According to HISS, NbTiCN (space group P2/m) (on the lattice of VTiCN) has a calculated E_g of 0.0 eV.
According to HSE06, TaRuP (space group F-43m) has a calculated E_g of 1.3 eV.
According to r²SCAN, B3PAsSb (space group Cm) has a calculated E_g of 0.8 eV.
At the PBEsol+U level, AlB2-type calcium disilicide shows a calculated E_g of 0.0 eV. As measured, CaSi2 (3-layer polytype, R-3m) has a band gap of 0 eV (metallic, no gap).
According to HSE06, CuAg (space group P-6m2) has a calculated E_g of 0.0 eV.
At the vdW-DF-cx level, coesite (silica) (space group C2/c) ((100) in-plane biaxial strain of -1.2%) shows a calculated E_g of 5.9 eV. In the lab, unstrained SiO2 (quartz, P3121) shows a band gap of 9.0 eV (approximate).
At the r²SCAN level, In5Al2P4As3 (space group R3m) ((0001) in-plane biaxial strain of +1.6%) shows a calculated E_g of 0.9 eV.
According to HSE06, AuPO4 (space group C2/c) has a calculated E_g of 3.5 eV.
At the HSE06 level, LaSb2O4Cl (space group P4/mmm) shows a calculated E_g of 1.4 eV.
At the mBEEF level, RbPdO6Br (space group P312) (fixed CsPdO6Br cell) shows a calculated E_g of 1.9 eV.
At the WC level, CaTlSbBr2Cl4 (space group C2) (-3% uniaxial strain along [001]) shows a calculated E_g of 2.9 eV.
According to HSE06, ordered ZrSi1.5Ge0.5C2 (space group I-4m2) has a calculated E_g of 0.0 eV.